Computed values

an estimate of Ce³⁺'s light (r²SCAN+U ΔSCF and a learned potential's force constants) run on orthorhombic Ca2HfO4 (space group Pbam) finished: estimated Ce³⁺ Stokes shift = 0.31 eV, est. emission FWHM per band (Ce³⁺ doublet, 300 K) = 239 meV
an estimate of Ce³⁺'s light (r²SCAN+U ΔSCF and a learned potential's force constants) run on rhombohedral KNa2GdBr6 (space group R3) finished: estimated Ce³⁺ Stokes shift = 0.11 eV, est. emission FWHM per band (Ce³⁺ doublet, 300 K) = 126 meV
an estimate of Ce³⁺'s light (r²SCAN+U ΔSCF and a learned potential's force constants) run on monoclinic Lu4Al2O9 finished: estimated Ce³⁺ Stokes shift = 0.20 eV, est. emission FWHM per band (Ce³⁺ doublet, 300 K) = 186 meV
an estimate of Ce³⁺'s light (r²SCAN+U ΔSCF and a learned potential's force constants) run on orthorhombic CaHfO3 (space group Pnma) finished: estimated Ce³⁺ Stokes shift = 0.55 eV, est. emission FWHM per band (Ce³⁺ doublet, 300 K) = 297 meV
an estimate of Ce³⁺'s light (r²SCAN+U ΔSCF and a learned potential's force constants) run on monoclinic GdB2O4F (space group P2_1/c) finished: estimated Ce³⁺ Stokes shift = 0.33 eV, est. emission FWHM per band (Ce³⁺ doublet, 300 K) = 234 meV
an estimate of Ce³⁺'s light (r²SCAN+U ΔSCF and a learned potential's force constants) run on orthorhombic CaYO(BO3) (space group Pnma) finished: estimated Ce³⁺ Stokes shift = 0.45 eV, est. emission FWHM per band (Ce³⁺ doublet, 300 K) = 288 meV
an estimate of Ce³⁺'s light (PBEsol ΔSCF and a learned potential's force constants) run on La2Zr2O7 pyrochlore finished: estimated Ce³⁺ Stokes shift = 0.13 eV, est. emission FWHM per band (Ce³⁺ doublet, 300 K) = 150 meV
an estimate of Ce³⁺'s light (r²SCAN+U ΔSCF and a learned potential's force constants) run on orthorhombic KLuZnSe3 (space group Cmcm) finished: estimated Ce³⁺ Stokes shift = 0.11 eV, est. emission FWHM per band (Ce³⁺ doublet, 300 K) = 126 meV
an estimate of Ce³⁺'s light (r²SCAN+U ΔSCF and a learned potential's force constants) run on La3AcO4Cl4 (space group Pmm2) finished: estimated Ce³⁺ Stokes shift = 0.70 eV, est. emission FWHM per band (Ce³⁺ doublet, 300 K) = 331 meV
an estimate of Ce³⁺'s light (r²SCAN+U ΔSCF and a learned potential's force constants) run on BaSn(PO4)2 (space group C2/m) finished: estimated Ce³⁺ Stokes shift = 0.10 eV, est. emission FWHM per band (Ce³⁺ doublet, 300 K) = 124 meV
an estimate of Ce³⁺'s light (PBEsol ΔSCF and a learned potential's force constants) run on Sr3Ga2N4 (space group Pnna) finished: estimated Ce³⁺ Stokes shift = 0.24 eV, est. emission FWHM per band (Ce³⁺ doublet, 300 K) = 201 meV
an estimate of Ce³⁺'s light (r²SCAN+U ΔSCF and a learned potential's force constants) run on rhombohedral Sr3Al2O6 (space group R-3) finished: estimated Ce³⁺ Stokes shift = 0.38 eV, est. emission FWHM per band (Ce³⁺ doublet, 300 K) = 245 meV
an estimate of Ce³⁺'s light (r²SCAN+U ΔSCF and a learned potential's force constants) run on tetragonal BaCaMg2P2F2 (space group P4/nmm) finished: estimated Ce³⁺ Stokes shift = 0.28 eV, est. emission FWHM per band (Ce³⁺ doublet, 300 K) = 209 meV
an estimate of Ce³⁺'s light (PBEsol ΔSCF and a learned potential's force constants) run on orthorhombic SrSCl (space group Immm) finished: estimated Ce³⁺ Stokes shift = 0.35 eV, est. emission FWHM per band (Ce³⁺ doublet, 300 K) = 229 meV
an estimate of Ce³⁺'s light (r²SCAN+U ΔSCF and a learned potential's force constants) run on K2NiF4-type Ca2SiO4 (space group I4/mmm) finished: estimated Ce³⁺ Stokes shift = 0.56 eV, est. emission FWHM per band (Ce³⁺ doublet, 300 K) = 306 meV
an estimate of Ce³⁺'s light (PBEsol ΔSCF and a learned potential's force constants) run on monoclinic BaSeO3 (space group P2_1/m) finished: estimated Ce³⁺ Stokes shift = 0.40 eV, est. emission FWHM per band (Ce³⁺ doublet, 300 K) = 254 meV